Calculated properties

formula  space group  theory  result  experiment
Mg11(CN2)9(OH)2Cl2  P-3m1  HSE06 hybrid DFT  theoretical least direct gap 2.73 eV  -
ZnS  Cmcm  HSE06 hybrid DFT  theoretical least direct gap 3.33 eV  ZnS (β, F-43m): band gap = 3.6 eV (0 K)
Na3SeF  P4/mbm  HSE06 hybrid DFT  theoretical least direct gap 3.29 eV; theoretical band gap with spin-orbit coupling 3.28 eV  -
Bi2SnTeO8  P-1  HSE06 hybrid DFT  theoretical least direct gap 4.31 eV; theoretical band gap with spin-orbit coupling 4.04 eV; density 8.22 g/cm³; energy above competing phases -13 meV/atom  -
NaB3N  P-3m1  HSE06 hybrid DFT  theoretical least direct gap 2.45 eV  -
ZnBeSe2  P-4m2  HSE06 hybrid DFT  theoretical least direct gap 3.57 eV; theoretical band gap with spin-orbit coupling 3.40 eV  -
CaIn2Se4  Pnma  HSE06+D3  theoretical least direct gap 1.73 eV; theoretical band gap with spin-orbit coupling 1.59 eV; density 5.88 g/cm³; energy above competing phases 0 meV/atom  -
BeAl2SnAs4  Pmn21  HSE06 hybrid DFT  theoretical least direct gap 1.64 eV  -
K2Mo3Se4  Pm-3m  r2SCAN meta-GGA  theoretical least direct gap 0.38 eV  -
CsRbTaVN4  I-4  HSE06 hybrid DFT  theoretical least direct gap 2.24 eV; theoretical band gap with spin-orbit coupling 2.14 eV  -
CaMg2PN  Imma  r2SCAN meta-GGA  theoretical least direct gap 1.14 eV  -
ordered Ga0.5Al0.5Te  P-6m2  HSE06 hybrid DFT  theoretical least direct gap 1.58 eV; theoretical band gap with spin-orbit coupling 0.90 eV  -
Rb3AuO  Pnma  HSE06 hybrid DFT  theoretical least direct gap 1.11 eV; theoretical band gap with spin-orbit coupling 1.04 eV  -
MgZn2Te3  Cc  HSEsol  theoretical least direct gap 2.51 eV; theoretical band gap with spin-orbit coupling 2.21 eV; density 5.03 g/cm³; energy above competing phases 12 meV/atom  -
Be7C2N2  Pmma  HSE06 hybrid DFT  theoretical least direct gap 2.31 eV  -
BaPdS  I4/mmm  HSE06 hybrid DFT  theoretical least direct gap 0.86 eV; theoretical band gap with spin-orbit coupling 0.74 eV  -
Cs2SrF4  Pbam  r2SCAN+rVV10  theoretical least direct gap 6.31 eV  -
scheelite-type BaMoO4  -  r2SCAN meta-GGA  theoretical least direct gap 4.51 eV  optical gap = 4.5 eV (scheelite, powder, ball-milled 5 h at 500 rpm, crystallite size 24 nm, UV-Vis absorption)
Ba9Bi2Te6  Cmcm  HSE06 hybrid DFT  theoretical least direct gap 1.23 eV; theoretical band gap with spin-orbit coupling 0.97 eV  -
PbSn3(SO4)4F8  P1  HSE06 hybrid DFT  theoretical least direct gap 3.50 eV  -
ordered Hg0.5Zn0.5Se  I-42d  HSE06 hybrid DFT  theoretical least direct gap 1.00 eV  -
TaMoO4  P-1  HSE06 hybrid DFT  theoretical least direct gap 2.48 eV; density 7.11 g/cm³  -
marcasite LiO2  Pnnm  r2SCAN meta-GGA  theoretical least direct gap 0.57 eV  -
CdZn4Se5  I-4  HSE06 hybrid DFT  theoretical least direct gap 2.24 eV; theoretical band gap with spin-orbit coupling 2.10 eV  Cd0.2Zn0.8Se (alloy, zincblende, F-43m): band gap = 2.37 eV (film, 300 K, spectroscopic ellipsometry)